DFT results

Compound & Space group & Case & observed & Method & Remark & Result \\
\hline
cubic ZrFe$_{5}$ & F$\bar{4}$3m & pressure: 5 GPa & - & PBEsol & - & V/N 12.3 Å^3/atom \\
orthorhombic Zr$_{4}$Nb$_{4}$Al$_{3}$Ga & Amm2 & - & - & r2SCAN & - & V/N 19.3 Å^3/atom \\
CsCl-type LiPd & Pm$\bar{3}$m & ε$_{biax}$ = +3% in the (111) plane, all other strains zero & - & PET-MAD-S 1.6 (machine-learned potential) & - & softest optical mode frequency at q = 0 (negative if unstable) 338.9 cm⁻¹ \\
orthorhombic Cd$_{3}$S$_{2}$Se & Immm & - & - & rVV10 & - & DOS within ~0.2 eV of E$_{F}$ 0.188 states/eV per atom \\
cubic MgTiF$_{6}$ & Fm$\bar{3}$m & - & - & SCAN & - & V/N 14.0 Å^3/atom \\
tetragonal Li$_{4}$Mg$_{2}$ZnCdAs$_{4}$ & I$\bar{4}$2m & - & - & r2SCAN & - & V/N 19.2 Å^3/atom \\
tetragonal Mo$_{2}$Ge & P4/nmm & - & - & LDA & - & DOS within ~0.2 eV of E$_{F}$ 0.825 states/eV per atom \\
zinc blende MnTe & - & keeping the MgTe lattice & MnTe (F-43m): highest zone-centre phonon 190 cm⁻¹ (film, 17 K, Raman scattering) & PBEsol & without LO-TO splitting & top zone-centre optical mode 160 cm⁻¹ \\
AlTaO4 & F-43m & - & AlTaO4 (C2/m): volume 11.73 Å³/atom (diffraction) & r²SCAN+D3(BJ)-ATM & - & V/N 23.5 Å^3/atom \\
tetragonal InGa$_{2}$AlSb$_{4}$ & I$\bar{4}$ & - & - & vdW-DF-cx & - & enthalpy of formation -0.12 eV/atom \\
monoclinic LuAsO$_{4}$ & P2/c & keeping the LuVO$_{4}$ lattice & - & PBEsol & - & softest optical mode frequency at q = 0 (negative if unstable) 95.14 cm⁻¹; mean high-frequency relative permittivity 4.503; mean long-wavelength refractive index 2.122 \\
tetragonal Rb$_{2}$HgSiSe$_{4}$ & I$\bar{4}$2m & - & - & BLYP & - & V/N 33.2 Å^3/atom \\